Simulation summary

Co2PtNi2 [R3m] by SevenNet-l3i5 (machine-learned potential) => stiffness matrix element C44 66.61 GPa
GaAl2As3 [P3m1], on the lattice of GaAl2P3 by PET-MAD-S 1.6 (machine-learned potential) => stiffness matrix element C44 35.34 GPa
HfSnO₄ [P4̄2₁m] by PET-MAD-S 1.6+D3(BJ) (machine-learned potential) => stiffness matrix element C44 105.5 GPa, Voigt-Reuss-Hill Poisson ratio ν_VRH 0.293, longitudinal sound velocity v_l (polycrystalline) 6.630 km s⁻¹, shear sound speed (polycrystalline) 3.589 km s⁻¹, Debye characteristic temperature from elastic data 517.4 K
face-centered cubic Pd by DFT-PBEsol => stiffness matrix element C44 76.99 GPa, Voigt-Reuss-Hill Poisson ratio ν_VRH 0.381, longitudinal sound velocity v_l (polycrystalline) 4.761 km s⁻¹, shear sound speed (polycrystalline) 2.085 km s⁻¹, Debye characteristic temperature from elastic data 287.2 K; vs measured: C44 71.7 GPa (single crystal, 300 K, adiabatic), Poisson's ratio 0.39 (polycrystal, 295 K), longitudinal speed of sound 4.68 km/s, transverse speed of sound 2.005 km/s (cubic, 0 K), Debye temperature 275 K (fcc, calorimetric, approximate)
Al₃NiRu [I4mm] by PET-OMat-S (machine-learned potential) => stiffness matrix element C44 104.8 GPa, Voigt-Reuss-Hill Poisson ratio ν_VRH 0.261, longitudinal sound velocity v_l (polycrystalline) 6.802 km s⁻¹, shear sound speed (polycrystalline) 3.869 km s⁻¹, Debye characteristic temperature from elastic data 540.1 K
HgZnS2 [P63mc] by Stillinger-Weber (force field) => stiffness matrix element C44 23.24 GPa, Voigt-Reuss-Hill Poisson ratio ν_VRH 0.353, longitudinal sound velocity v_l (polycrystalline) 4.501 km s⁻¹, shear sound speed (polycrystalline) 2.144 km s⁻¹, Debye characteristic temperature from elastic data 255.0 K
AlScYN₃ [P3m1] by SevenNet-0+D3(BJ) (machine-learned potential) => stiffness matrix element C44 114.6 GPa, Voigt-Reuss-Hill Poisson ratio ν_VRH 0.310, longitudinal sound velocity v_l (polycrystalline) 8.368 km s⁻¹, shear sound speed (polycrystalline) 4.394 km s⁻¹, Debye characteristic temperature from elastic data 651.3 K
Ag [Fm-3m] by DFT-PBEsol => stiffness matrix element C44 53.49 GPa, Voigt-Reuss-Hill Poisson ratio ν_VRH 0.366, longitudinal sound velocity v_l (polycrystalline) 3.923 km s⁻¹, shear sound speed (polycrystalline) 1.803 km s⁻¹, Debye characteristic temperature from elastic data 237.0 K; vs measured: C44 46 GPa (fcc, single crystal), Poisson's ratio 0.367 (293 K, isotropic aggregate), longitudinal speed of sound 3.65 km/s (polycrystal, 295 K), transverse speed of sound 1.6 km/s (isotropic), Debye temperature 225 K (fcc, bulk value)
Nb₂VZr₂N₅ [R3m] by PET-OMAD-S (machine-learned potential) => stiffness matrix element C44 178.4 GPa
cubic PbCsBr₃ [Pm3̄m] by PBEsol+D3 => stiffness matrix element C44 6.41 GPa, Voigt-Reuss-Hill Poisson ratio ν_VRH 0.304, longitudinal sound velocity v_l (polycrystalline) 2.920 km s⁻¹, shear sound speed (polycrystalline) 1.550 km s⁻¹, Debye characteristic temperature from elastic data 151.8 K; vs measured: C44 2.45 GPa (at 420 K, by inelastic neutron scattering, on a single crystal)
SrZnO2 [P4/mmm] by MACE-MPA-0 (machine-learned potential) => stiffness matrix element C44 57.38 GPa, Voigt-Reuss-Hill Poisson ratio ν_VRH 0.271, longitudinal sound velocity v_l (polycrystalline) 5.849 km s⁻¹, shear sound speed (polycrystalline) 3.280 km s⁻¹, Debye characteristic temperature from elastic data 448.5 K
Bi₄GaCdSr₂ [I4̄m2] by PET-OMAD-S (machine-learned potential) => stiffness matrix element C44 17.15 GPa
Sn₂ZrBa₃O₉ [P3̄m1] by MACE-MPA-0 (machine-learned potential) => stiffness matrix element C44 84.01 GPa
Sc₂ZnO₄ [Fd3̄m] by DFT-PBEsol => stiffness matrix element C44 91.12 GPa, Voigt-Reuss-Hill Poisson ratio ν_VRH 0.295, longitudinal sound velocity v_l (polycrystalline) 7.724 km s⁻¹, shear sound speed (polycrystalline) 4.166 km s⁻¹, Debye characteristic temperature from elastic data 609.3 K
AlIn₂Sb₃ [P3̄m1] by PET-MAD-S 1.6 (machine-learned potential) => stiffness matrix element C44 35.64 GPa, Voigt-Reuss-Hill Poisson ratio ν_VRH 0.304, longitudinal sound velocity v_l (polycrystalline) 3.659 km s⁻¹, shear sound speed (polycrystalline) 1.942 km s⁻¹, Debye characteristic temperature from elastic data 216.7 K
CSi₉ [I4̄m2] by PET-OMAD-S (machine-learned potential) => stiffness matrix element C44 68.21 GPa